Calculated properties

Task: estimate the GGA-PBEsol result for neutral B on the P site (4-fold site) in InBP2 in No. 160 (28-atom supercell, referenced to the pure elements).
Answer: E_form 0.93 eV

Task: estimate the revPBE result for Cu substituting for Zn in Cd3ZnSe2Te2 in P3m1 (1 in 4) (remark: doubtful: the moment doesn't fit the electron count, so bands are partly filled on this k-mesh).
Answer: net magnetic moment of the simulation cell (spin only) 0.530 μB and largest local magnetic moment (spin contribution) 0.164 μB

Task: estimate the WC result for Na9Ba (11-20) in No. 187 (5.8 Å thick film).
Answer: work function 1.79 eV

Q: What does PBE+D3(BJ) give for a neutral S interstitial in SnNbS4 in No. 10 (simulation box of 24 atoms)?
A: The density of states within about 0.4 eV of the Fermi energy is 0.309 states/eV per atom.

Q: What does GGA-PBE give for a neutral Ti monovacancy (site 2 of 4) in TiSiC2 in No. 156 (48-atom supercell, referenced to the pure elements)?
A: The E_form is 7.23 eV.

Task: estimate the MACE-MPA-0+D3(BJ) (machine-learned potential) result for the (110) surface of ZrPdSn in F-43m (8.9 Å film).
Answer: specific surface energy 1.88 J/m2

Task: estimate the GGA-PBE result for Al2Ga4P3Sb2As in No. 8.
Answer: E_f -0.31 eV atom⁻¹

Task: estimate the PBE+D3(BJ) result for a neutral In interstitial in GaIn4P5 in No. 8 (simulation box of 30 atoms).
Answer: calculated gap between the highest occupied and lowest unoccupied levels 0.000 eV

Q: What does GGA-PBEsol give for In2PtSr (001) in No. 63 (4.0 Å thick film) (remark: doubtful)?
A: The density of states within about 0.2 eV of the Fermi energy is 1.135 states/eV per atom.

Q: What does r2SCAN+SOC give for PtZrGe2 (010) in No. 31 (6.2 Å thick film)?
A: The work function is 3.94 eV.

Task: estimate the GGA-PBEsol result for N at the O position in zirconia (ZrO2) in No. 137 (substitution level 1/16).
Answer: net magnetic moment of the simulation cell (spin only) 1 μB and largest local magnetic moment (spin contribution) 0.225 μB

Task: estimate the GGA-PBE result for MoVN2 (10-10) in No. 164 (9.7 Å thick film).
Answer: work function 4.33 eV

Q: What does GGA-PBE give for hafnium oxide (HfO2) in No. 29 (remark: doubtful: it includes the strain energy of another functional's geometry)?
A: The E_f is -3.53 eV atom⁻¹.
As measured, HfO2 (phase not stated) has a formation enthalpy of -266 kcal/mol (298 K).

Task: estimate the GGA-PBE result for the (001) surface of MoNi in P4/nmm (10.9 Å film).
Answer: work function 4.23 eV

Q: What does GGA-PBE give for Ti2Si2N4SO in No. 8 (remark: doubtful: the cell and its end members may not have kept one structure)?
A: The formation energy referenced to the Cm phases of TiSiN2O and TiSiN2S is 7.717 meV/atom.

Task: estimate the GLLB-SC result for WMoTe4 in No. 187.
Answer: calculated largest spacing between adjacent energy levels near the Fermi level 1.134 eV and calculated gap between the highest occupied and lowest unoccupied levels 1.134 eV

Q: What does LDA give for neutral Y on the In site in antiperovskite InY3C (35-atom supercell, referenced to the pure elements) (remark: doubtful: it includes the strain energy of another functional's geometry)?
A: The E_form is 3.57 eV.

Task: estimate the GGA-PBE result for Ni2CoFe2Mn (001) in No. 10 (12.2 Å thick film).
Answer: specific surface energy 1.84 J/m2

Q: What does LDA give for SnSi4C5 in No. 160?
A: The calculated largest spacing between adjacent energy levels near the Fermi level is 1.047 eV and the calculated gap between the highest occupied and lowest unoccupied levels is 1.047 eV.

Q: What does r2SCAN+rVV10 give for HgZnTe2 (11-20) in No. 160 (11.3 Å thick film)?
A: The E_vac − E_CBM is 4.21 eV.

Task: estimate the HSE06@PBE result for the (010) surface of AgGaSSe in Cc (12.3 Å film).
Answer: calculated min. direct gap 2.343 eV
When AgGaSSe (alloy, I-42d) is measured, the band gap is 2.33 eV (nanostructure, UV-vis absorption edge extrapolation).

Task: estimate the GGA-PBE result for a neutral Ga monovacancy (next to 4 Sb) in Ga3AsSb2 in No. 156 (24-atom supercell, referenced to the pure elements).
Answer: E_form 1.98 eV

Q: What does r²SCAN give for rock-salt zinc oxide (110) in No. 225 (9.1 Å thick film) (remark: doubtful: it includes the strain energy of another functional's geometry)?
A: The specific surface energy is 1.75 J/m2.

Task: estimate the GGA-PBE result for Pb substituting for Ga in CuCd2GaSe4 in I-42m (1 in 4).
Answer: unit-cell edge length a 5.962 Å, lattice parameter c 12.04 Å, average of the 4 shortest interatomic distances from the doping site 2.814 Å and atomic volume change ΔΩ/Ω0 2.772 %

Task: estimate the GGA-PBE result for a neutral Sc monovacancy (site 1 of 3) in InZn2Sc3O8 in No. 8 (simulation box of 28 atoms).
Answer: net magnetic moment of the simulation cell (spin only) 3 μB and largest local magnetic moment (spin contribution) 0.247 μB

Task: estimate the LDA result for D019 CdMg3.
Answer: density of states within about 0.2 eV of the Fermi energy 0.339 states/eV per atom

Q: What does MACE-MPA-0 (machine-learned potential) give for high-pressure rhombohedral KO3Cl (11-20) (11.4 Å thick film)?
A: The specific surface energy is 0.22 J/m2.

Task: estimate the GFN1-xTB (tight binding) result for diamond cubic silicon in No. 227.
Answer: longitudinal sound velocity vl (polycrystalline) 8.320 km/s, S-wave velocity of the polycrystalline material 4.712 km/s and θD from the mean sound velocity 556.9 K
As measured, Si (Fd-3m) has a longitudinal speed of sound of 8490 m/s (typical value), a transverse speed of sound of 5.34 km/s and a Debye temperature of 630 K (approximate, rounded value).

Task: estimate the MEAM (force field) result for L10 NiCo (110) (6.9 Å thick film).
Answer: specific surface energy 1.96 J/m2

Q: What does GGA-PBEsol give for AlB2P3 (11-20) in No. 156 (6.8 Å thick film)?
A: The E_vac − E_VBM is 5.40 eV.

Q: What does GGA-PBE give for Cs2PtI6 in Fm-3m?
A: The average electron effective mass is 0.48 m₀.

Q: What does PBE+D3(BJ) give for In2TeSe in No. 8?
A: The mean atomic volume is 32.0 Å3/atom.